Simulation summary

- Ba3SrIn4O10 (P1): PBE computed bandgap 0.94 eV
- monoclinic gallium(III) oxide: AM05 computed bandgap 2.01 eV; vs experiment: band gap = 4.85 eV (β, approximate)
- As2Se3 (arsenic selenide) (R-3m): HSE06 computed bandgap 0.51 eV; vs experiment: As2Se3 (amorphous): optical gap = 1.8 eV (bulk glass)
- NbMnGe4, thin (100)-oriented layer, about 8 Å thick ({001} on the underlying tetragonal axes), with Sn for the outermost Ge: PBE computed bandgap 0.00 eV
- Ga2Al3As5 (I-4m2), (100) surface plane, 6.1 Å film: PBE computed bandgap 0.33 eV
- CoNi (R-3m), (10-10) surface plane, 5.6 Å film: PBEsol computed bandgap 0.00 eV
- InBi (indium bismuthide) (P4/nmm), (100) surface plane, 9.9 Å film: PBE computed bandgap 0.00 eV
- La6YLuO12 (R-3): PBEsol0 computed bandgap 5.99 eV
- Ca6SnGeO2 (P4/mmm): HSEsol computed bandgap 0.37 eV
- Cs2HgTe2 (Pbam): HSE06 computed bandgap 2.62 eV
- Sn2Ge2Se3Te (Pm), 2D form, 1 layer: PBE0@PBE computed bandgap 1.47 eV
- BiSb3STe2Se3 (Cm): PBE+D3(BJ) (remark: doubtful: the gap is so narrow that the bands may be crossed or inverted) computed bandgap 0.14 eV
- L12 Fe3Pd (Pm-3m), (111) surface, 4.3 Å film: PBEsol computed bandgap 0.00 eV
- NbTe4 (niobium tetratelluride) (P4/mcc), (110) surface plane, 18.4 Å film: HSE06 computed bandgap 0.00 eV; vs experiment: bulk NbTe4 (P4/mcc): band gap = 0 eV (metallic, no gap)
- BiSbTe3 (C2/m), 2D form, 2 layers: PBE+D3(BJ) computed bandgap 0.44 eV
- α-magnesium chloride (R-3m), 2D form, 1 layer: r2SCAN+D4 computed bandgap 7.02 eV; vs experiment: bulk MgCl2 (R-3m): band gap = 9.2 eV
- phenacite-type germanium nitride, (0001) surface plane, 7.8 Å film: PBEsol computed bandgap 0.63 eV
- NbC (niobium monocarbide) (F-43m): revPBE computed bandgap 0.00 eV; vs experiment: NbC (NaCl type, Fm-3m): band gap = 0 eV (a metal, no gap)
- Mg2ZnCdTe4 (Pm): HSE06 computed bandgap 2.17 eV
- CsLuS2 (P63/mmc), (11-20) surface plane, 9.9 Å film: rSCAN computed bandgap 2.52 eV
- Ga2TeSe (R3m), 2D form, 1 layer: HSE06 computed bandgap 2.06 eV; vs experiment: GaTe0.5Se0.5 (alloy, monoclinic, C2/m): band gap = 1.8 eV (nanostructure, photoluminescence)
- LaCu2InO4 (C2/m), (010) surface plane, 9.1 Å film: HSE06 computed bandgap 2.47 eV
- hexagonal close-packed zinc, (0001) surface plane, 12.4 Å film: MS2 computed bandgap 0.00 eV; vs experiment: bulk Zn (P63/mmc): band gap = 0 eV (a metal, no gap)
- Ga6P5As (C2), (100) surface plane, 17.6 Å film: HSE06@PBE computed bandgap 1.70 eV